Computed values

Crystal, Symmetry, System, Method, Remark, Result, experimental value
tetragonal Y3LuZn2In2, "P-4m2, tetragonal", -, PET-OMat-S (machine-learned potential), -, transverse speed of sound in a polycrystal 2.051 km/s; elastic Debye temperature 234.8 K, -
cubic PdAl, "P2_13, cubic", -, r2SCAN, -, density of states within about 0.2 eV of the Fermi level 0.256 states/eV per atom, -
rhombohedral La4Ti3O12, "R-3, rhombohedral", +2.4% biaxial (11-20) strain at constant perpendicular cell length, PBEsol, without LO-TO splitting, top optical phonon 706 cm⁻¹, -
orthorhombic Sr4InGa5Si2, "Imm2, orthorhombic", -, PBEsol, without LO-TO splitting, top optical phonon 309 cm⁻¹, -
α-Sn, -, -, PBEsol, -, volume 34.8 Å³ per atom, volume = 34.19 Å³/atom (diffraction)
monoclinic Ag3GaP2O8, "C2/m, monoclinic", -, MACE-MPA-0 (machine-learned potential), -, energy of formation -1.64 eV per atom, -
orthorhombic SrBiAs, "Cmcm, orthorhombic", -, r2SCAN, -, calculated band gap 0.00 eV, -
trigonal CaBeSbH, "P3m1, trigonal", -, PBEsol, -, bulk modulus 56 GPa, -